crystal	space group	system	functional	remark	result	experiment
cubic Ni3RuSi8	Pm-3m	-	r2SCAN	-	D(E) averaged from about 0.4 eV below to about 0.4 eV above E_F 0.202 states/eV per atom	-
monoclinic SnSSe	C2/m	-	HSE06	-	calculated bandgap energy 1.4 eV	SnSSe (alloy, P-3m1): band gap 1.59 eV (nanostructure, diffuse reflectance)
hexagonal TiWCo4	P-6m2	-	MACE-MPA-0 (machine-learned potential)	-	K_0 197 GPa	-
cubic Fe (111) surface	Fm-3m	9.8 Å thick film	PBE	doubtful	D(E) averaged from about 0.2 eV below to about 0.2 eV above E_F 1.528 states/eV per atom; spin polarization ratio near the Fermi energy 15.62 %; maximum site-projected spin moment 1.200 μB	-
monoclinic Ni3Sn2Sb2	C2/m	-	PET-OMat-S (machine-learned potential)	without LO-TO splitting	ω_max(Γ) 234 1/cm	-
cubic NiCu2Al (110) surface	F-43m	8.1 Å thick film	PBE	-	electron work function 4.8 eV	-
orthorhombic ordered W0.5Mo0.5Pt	Pmm2	-	MACE-MPA-0 (machine-learned potential)	-	Hill-averaged shear modulus G_H 135.9 GPa; polycrystalline Young's modulus (Hill) 355.8 GPa; ν (Hill average) 0.309	-
tetragonal SiC3	P-4m2	-	PBEsol	-	mean atomic volume 8 Å³/atom	-
wollastonite-1A (CaSiO3)	-	In substitutional on Si (site 2 of 3), 1 out of 6	PBEsol	-	energy of substitution 7.8 eV	-
Sb	-	(0001)-cut slab, thickness ≈ 7 Å, Sn substituted for the outermost Sb	PBEsol	-	average nearest-neighbor distance 2.879 Å; vertical height h between the lowest and highest atoms 5.206 Å; substituent–host nearest-neighbor distance in the film 2.879 Å	-
β-Si3N4 (0001) surface	P63/m	4.4 Å thick film	PBEsol	-	surface energy 3.0 J m⁻²	Si3N4 (phase not stated): mean surface energy 1.8 J/m² (clean powder)
trigonal ordered Cd0.5Hg0.5S0.5Te0.5 (11-20) surface	P3m1	4.4 Å thick film	PBEsol	-	ionization potential (IP) 5.6 eV	-
hexagonal KO	P-62m	-	HSE06@PBE	-	calculated bandgap energy 4.0 eV	-
tetragonal ThGaSi	I-4m2	-	PBEsol	-	elastic stiffness constant C33 157.3 GPa; elastic stiffness constant C44 59.42 GPa; ν (Hill average) 0.297; longitudinal sound velocity v_l (polycrystalline) 4.500 km/s; polycrystalline transverse sound velocity 2.418 km/s; θ_D^el 292.3 K	-
Zr4CN3	Pm-3m	-	PET-OMat-S (machine-learned potential)	-	excess enthalpy over a mechanical mixture of Fm-3m ZrN and Fm-3m ZrC -33.49 meV per atom	-
monoclinic ordered Hf0.75Zr0.25S0.25Se1.75	Cm	-	PET-MAD-S 1.6+D3(BJ) (machine-learned potential)	-	lowest zone-centre optic mode frequency (negative when imaginary) 43.97 1/cm	-